DFT results

crystal	symmetry	functional	atomic volume [A^3/atom]	experimental value
AuCu$_2$Sn	No. 40	DFT-PBE	16.6	-
Hf$_2$Ta$_3$C$_5$	No. 71	DFT-PBEsol	11.4	-
Hf$_5$CN$_4$	No. 87	MACE-MPA-0 (machine-learned potential)	11.8	-
ZrTi$_2$N$_3$	No. 71	MACE-MPA-0 (machine-learned potential)	10.6	-
MgZnO2	Pmc21	MACE-MPA-0+D3(BJ) (machine-learned potential)	12.0	-
Ge2MoSi2Ta	C2/m	DFT-PBEsol	14.6	-
Pb$_3$Se$_2$Te	No. 71	DFT-r2SCAN	31.3	-
Al2InGaTe3Se	Immm	DFT-PBEsol	24.5	-
Ga$_3$AlN$_3$P	No. 8	r2SCAN+rVV10	13.0	-
ordered GaSb$_{0.75}$As$_{0.25}$	No. 215	DFT-PBE	28.4	-
ordered Cd$_{0.5}$Hg$_{0.5}$Se$_{0.25}$Te$_{0.75}$	No. 8	DFT-PBE	35.0	-
Lu2Sc3N5	Immm	DFT-PBE	12.2	-
Ge$_2$P$_2$Te	No. 164	PBE+D3(BJ)	22.5	-
TiSi	Cmmm	PET-OMat-S (machine-learned potential)	14.6	-
HfSeS	No. 8	PBE+D3(BJ)	23.1	-
CsCl-type CoSi	No. 221	DFT-PBEsol	10.4	-
β-SbO$_2$	No. 15	PBEsol+D3(BJ)	12.5	volume = 12.66 Å³/atom (diffraction)
ordered Mg$_{0.75}$Cd$_{0.25}$O	No. 221	PBE+D3(BJ)	10.8	-
CsCuZrN$_2$	No. 115	DFT-PBEsol	19.3	-
AgW$_3$	No. 225	EAM (force field)	16.6	-
SnGeSeS3	Pm	PBE+D3(BJ)	21.7	-
zinc-blende ZnTe	-	rSCAN	28.6	volume = 28.22 Å³/atom (diffraction)
HgTe	No. 216	DFT-PBEsol	34.6	volume = 34.01 Å³/atom (diffraction)
Ag$_2$Al$_5$	No. 166	EAM (force field)	16.7	-
scheelite-type YVO$_4$	-	SevenNet-l3i5 (machine-learned potential)	12.3	YVO4 (I41/amd): volume = 13.28 Å³/atom (diffraction)
Sn5GeC6	P31m	DFT (LDA)	14.8	-
Si2SnGe	P-4m2	PET-OMat-S (machine-learned potential)	24.9	-
CdInGaSe$_4$	No. 82	DFT-PBE	28.4	-
TiMoN$_2$	No. 164	PET-OMat-S (machine-learned potential)	9.9	-
Fe$_4$B$_3$	No. 15	PET-OMat-S (machine-learned potential)	8.6	-
NaGa$_3$	No. 225	PBE+D3+SOC	19.3	-
AlGaP2	P-4m2	DFT-PBE	21.1	-